First-principles data

Compound & Space group & Case & Functional & Remark & Result & measured \\
\hline
Y3AsTe2 & P-3m1 & - & PET-OMat-S (machine-learned potential) & - & bulk modulus 64 GPa & - \\
HfSiC$_2$ & P6$_3$mc & - & PET-OMAD-S+D3(BJ) (machine-learned potential) & - & energy of formation -0.03 eV/atom & - \\
YNaSTe & Cmmm & - & r²SCAN+D3(BJ) & - & mean electron mass 0.37 m_e & - \\
CoPt$_3$ & C2/m & +1.2% biaxial strain in the (001) plane & HSE12s & - & volume 15.0 Å³/atom & unstrained CoPt3 (Pm-3m): volume 14.06 Å³/atom (diffraction) \\
PdNi$_8$ & I4/mmm & - & PET-OMat-S (machine-learned potential) & - & volume 11.3 Å³/atom & - \\
cobalt monosilicide & Pnma & - & LDA & - & density of states within about 0.2 eV of the Fermi level 0.565 states/eV per atom & - \\
CaSn$_3$PbS$_5$ & Imm2 & - & r²SCAN+rVV10 & doubtful: the gap is so narrow that the bands may be inverted & hole mass (harmonic mean over directions) 0.151 m_e & - \\
magnesium monosulfide & Pmmn & - & r2SCAN & - & elastic Debye temperature 335.5 K & - \\